Computed values

Within DFT-HSE06, S_O (3-fold site) in monoclinic RbLiZnO₂ (C2/m) (4.17% S doping) is found to have a theoretical maximum gap around the Fermi energy of 3.742 eV and a theoretical HOMO-LUMO gap of 3.742 eV.

Neutral V_Ga (site 1 of 3) in monoclinic InGa₅P₆ (P2) (simulation box of 24 atoms) was studied in DFT (LDA), where its theoretical maximum gap around the Fermi energy equals 1.085 eV and its theoretical HOMO-LUMO gap equals 0.000 eV.

Pb_Rh in orthorhombic ScZnRhO₄ (Imma) (1-in-4 replacement) was studied in DFT-HSE06, where its theoretical maximum gap around the Fermi energy equals 0.469 eV, its theoretical HOMO-LUMO gap equals 0.433 eV, its net spin magnetization integrated over the cell equals 1 μ_B and its maximum spin magnetic moment on a single atom equals 0.193 μ_B.

Neutral Pᵢ in orthorhombic Ga₆NP₅ (C222) (simulation box of 24 atoms) was studied in DFT-HSE06, where its theoretical maximum gap around the Fermi energy equals 0.988 eV, its theoretical HOMO-LUMO gap equals 0.988 eV, its net spin magnetization integrated over the cell equals 1 μ_B and its maximum spin magnetic moment on a single atom equals 0.140 μ_B.

Within DFT-HSE06, hexagonal RaIn₂P₂ (P6₃/mmc) is found to have a theoretical maximum gap around the Fermi energy of 0.468 eV and a theoretical HOMO-LUMO gap of 0.468 eV.

Within HSE12s, a neutral Sn-on-Pb antisite (next to 6 Se) in Pb2Sn8Se5Te5 (P1) (40-atom cell) is found to have a theoretical maximum gap around the Fermi energy of 0.298 eV and a theoretical HOMO-LUMO gap of 0.298 eV.

Within r2SCAN+D3(BJ)-ATM, neutral V_O in rhombohedral TiRuO₃ (R3̄) (simulation box of 40 atoms) is found to have a theoretical maximum gap around the Fermi energy of 0.460 eV and a theoretical HOMO-LUMO gap of 0.460 eV.

Within MGGAC, Sr5Ca3Si4 (Pm) is found to have a theoretical maximum gap around the Fermi energy of 0.980 eV and a theoretical HOMO-LUMO gap of 0.980 eV.

Within DFT-HSE06, Sb_Te (site 2 of 2) in orthorhombic Ba₄SeTe₃ (Pmmm) (1-in-12 replacement) is found to have a theoretical maximum gap around the Fermi energy of 1.069 eV, a theoretical HOMO-LUMO gap of 0.735 eV, a net spin magnetization integrated over the cell of 1 μ_B and a maximum spin magnetic moment on a single atom of 0.600 μ_B.

Within DFT-HSE06, Bi_S in monoclinic Ag₂In₂STe₃ (C2) (1-in-4 replacement) is found to have a theoretical maximum gap around the Fermi energy of 0.367 eV and a theoretical HOMO-LUMO gap of 0.000 eV.

Within mBEEF, Sb_Hg (site 2 of 4) in monoclinic Cd₃Hg₄Te₇ (Cm) (1-in-8 replacement) is found to have a theoretical maximum gap around the Fermi energy of 0.311 eV and a theoretical HOMO-LUMO gap of 0.000 eV.

Within DFT-HSE06, rhombohedral LaSc₃O₆ (R3) is found to have a theoretical maximum gap around the Fermi energy of 6.069 eV and a theoretical HOMO-LUMO gap of 6.069 eV.

Within r2SCAN+rVV10, tetragonal SrTiO3 (I4/mcm) is found to have a theoretical maximum gap around the Fermi energy of 2.323 eV and a theoretical HOMO-LUMO gap of 2.323 eV. In experiments on it, the band gap is 3.22 eV (perovskite, single crystal, 8 K, photoluminescence).

Within EV93, Pt_Mo in molybdenum trioxide-II (P2₁/m) (12.5% Pt doping) (remark: doubtful) is found to have a theoretical maximum gap around the Fermi energy of 0.600 eV. Experimentally, undoped MoO3 (Pnma) has a band gap of 2.9 eV.

Within DFT-HSE06, Tl_In in orthorhombic Sr₃In₂P₄ (Pnnm) (25% Tl doping) is found to have a theoretical maximum gap around the Fermi energy of 1.086 eV and a theoretical HOMO-LUMO gap of 1.086 eV.

chalcopyrite CuBSe2 (I-42d) was studied in DD-r2SCANH, where its theoretical maximum gap around the Fermi energy equals 2.338 eV and its theoretical HOMO-LUMO gap equals 2.338 eV.

Bi_Cd (site 1 of 2) in orthorhombic MgCd₃Te₄ (Amm2) (8.33% Bi doping) was studied in DFT-HSE06, where its theoretical maximum gap around the Fermi energy equals 0.942 eV, its theoretical HOMO-LUMO gap equals 0.515 eV, its net spin magnetization integrated over the cell equals 0.999 μ_B and its maximum spin magnetic moment on a single atom equals 0.328 μ_B.

Within DFT-HSE06, Cd_Pb (site 2 of 7) in monoclinic Pb₇Se₃Te₄ (Cm) (1-in-21 replacement) is found to have a theoretical maximum gap around the Fermi energy of 0.884 eV and a theoretical HOMO-LUMO gap of 0.884 eV.

Within DFT-PBEsol, Ca_Cu (site 1 of 5) in triclinic Cu₂WO₄ (P1̄) (1-in-8 replacement) is found to have a theoretical maximum gap around the Fermi energy of 1.020 eV and a theoretical HOMO-LUMO gap of 0.103 eV. In the lab, undoped Cu2WO4 (P1) shows a band gap of 1.97 eV (powder, diffuse reflectance).

Within TASK, orthorhombic LiSrHTa₂O₇ (Ama2) is found to have a theoretical maximum gap around the Fermi energy of 3.470 eV and a theoretical HOMO-LUMO gap of 3.470 eV.

Within TASK, neutral Asᵢ in monoclinic GaAl₃As₄ (Cm) (simulation box of 32 atoms) is found to have a theoretical maximum gap around the Fermi energy of 0.543 eV and a theoretical HOMO-LUMO gap of 0.543 eV. When undoped Ga0.25Al0.75As (alloy, F-43m) is measured, the band gap is 2.0 eV (300 K, indirect, Schottky barrier photoresponse).

Within DFT-HSE06, Br substituting for Te (next to 2 Hg and 2 Zn) in HgZn3Te4 (Pmm2) (1 in 16) is found to have a theoretical maximum gap around the Fermi energy of 1.413 eV and a theoretical HOMO-LUMO gap of 0.000 eV.

Within DFT-HSE06, Au substituting for Mg in Sr-åkermanite (Sr2MgSi2O7) (P-421m) (1 in 4) is found to have a theoretical maximum gap around the Fermi energy of 2.841 eV, a theoretical HOMO-LUMO gap of 1.911 eV, a net spin magnetization integrated over the cell of 1 μ_B and a maximum spin magnetic moment on a single atom of 0.402 μ_B. Measurements on undoped Sr2MgSi2O7 (P-421m) find an optical gap of 7.29 eV (powder, 10 K, host exciton peak in synchrotron VUV excitation spectrum).

orthorhombic Hf₂SnGeO₈ (Pmmm) was studied in BLYP, where its theoretical maximum gap around the Fermi energy equals 1.724 eV and its theoretical HOMO-LUMO gap equals 1.724 eV.